Calculated properties

- orthorhombic SnSiO4 [Cmmm], neutral silicon vacancy (V_{Si}), under +0.8% of biaxial strain in the (001) plane ({001} on the underlying tetragonal axes), 24-atom cell: PBE+D3(BJ) calculated maximum bandgap in the neighbourhood of the Fermi energy 2.202 eV, calculated HOMO-LUMO energy gap ΔEHL 0.000 eV
- triclinic Li2Ga2AlGe [P1], cadmium on the gallium site (Cd_{Ga}) (site 3 of 4), 1 in 8: DFT-PBEsol substitution energy 0.5 eV
- orthorhombic GaAl2F9 [Cmmm], chlorine on the fluorine site (Cl_{F}) (site 4 of 4), 1 in 18: SevenNet-l3i5+D3(BJ) (machine-learned potential) substitution energy 3.6 eV
- SnGe3O4, isolated sheet: DFT-PBEsol (remark: doubtful) harmonic average of the effective mass of holes over crystal directions 1.237 m₀
- Al, slab cut parallel to the (10-10) plane, about 7 Å thick, with Ag for the outermost Al: PW91 (remark: doubtful) electronic DOS in a window of about ±0.2 eV centered on the Fermi energy 0.406 states/eV per atom
- monoclinic Pt3Se4Te2 [C2/m], (0 1 0) surface, 5.8 Å film: DFT-PBEsol calculated energy gap 0.0 eV
- TlI [Fm-3m], (110) surface, 12.6 Å film: DFT-PBE mean distance to the closest neighbouring atom 3.451 Å, distance between the top and bottom atomic planes of the slab 9.932 Å, shortest interatomic distance 3.403 Å
- Cd2AsP3 [C2], In substituting for Cd, 1 in 8: PET-OMAD-S (machine-learned potential) substitution energy 0.4 eV
- trigonal GaAlN2 [P3m1], (11-20) surface, 4.7 Å film: PBEsol+D3 electron affinity (EA) 3.8 eV
- WMo3N4 [Fmm2], C substituting for N (next to 5 Mo and 1 W), 1 in 12: AM05 electronic DOS in a window of about ±0.4 eV centered on the Fermi energy 0.500 states/eV per atom
- hcp Co [P63/mmc]: DFT-PBE electronic DOS in a window of about ±0.4 eV centered on the Fermi energy 0.956 states/eV per atom, spin polarization near the Fermi level -53.39 %, maximum spin magnetic moment on a single atom 1.603 Bohr magnetons; vs measured: ordered moment 1.71 μB (powder, for Co)
- trigonal ZrSnS3Se [P3m1], antimony on the tin site (Sb_{Sn}), 1 in 4: DFT-HSE06 (remark: doubtful) net spin magnetic moment per cell 0.500 Bohr magnetons, maximum spin magnetic moment on a single atom 0.081 Bohr magnetons
- orthorhombic SiGe [Pnma], (0 0 1) surface, 3.4 Å film, hydrogen-capped: HSEsol electron affinity (EA) 3.2 eV
- rhombohedral HfTiCO [R3m], tin on the titanium site (Sn_{Ti}), 1 in 7: DFT-PBEsol electronic DOS in a window of about ±0.4 eV centered on the Fermi energy 0.327 states/eV per atom
- Bi4S3Se3, isolated sheet: DFT-HSE06 IP 5.8 eV
- monoclinic Pb4S2SeTe [C2/m]: DFT-PBEsol calculated minimum direct band gap 0.328 eV
- tetragonal TaMo3Ge4Si4 [I4mm]: DFT-PBE electronic DOS in a window of about ±0.4 eV centered on the Fermi energy 0.288 states/eV per atom
- trigonal In2GaAs3 [P3m1], (11-20) surface, 10.7 Å film: DFT (LDA) IP 5.1 eV
- orthorhombic Hf2NbTaTiC5 [Imm2]: DFT-PBEsol formation energy from the elements -0.9 eV/atom
- hexagonal MoVS4 [P-6m2], tungsten on the molybdenum site (W_{Mo}), 1 in 4: PBE+D3(BJ) substitution energy 0.2 eV
- rhombohedral KAgHN [R3m]: DFT-PBE (remark: doubtful: the cell and its end members may not have kept one structure) ΔH_mix relative to K2HN (R3m) and Ag2HN (R3m) -113.3 meV per atom
- tetragonal PtPd [I4_1/amd], (1 1 0) surface, 5.6 Å film: rev-vdW-DF2 electronic DOS in a window of about ±0.2 eV centered on the Fermi energy 2.306 states/eV per atom
- rutile-type SiO2, aluminum on the silicon site (Al_{Si}), 1 in 8: DFT-PBEsol unit cell dimension a 4.217 Å, unit-cell parameter c 2.701 Å, mean distance between the dopant and its 6 nearest neighbours 1.858 Å, relative variation of the volume per atom 1.738 %
- triclinic SnHf2SiO8 [P-1]: SevenNet-l3i5 (machine-learned potential) formation energy from the elements -2.7 eV/atom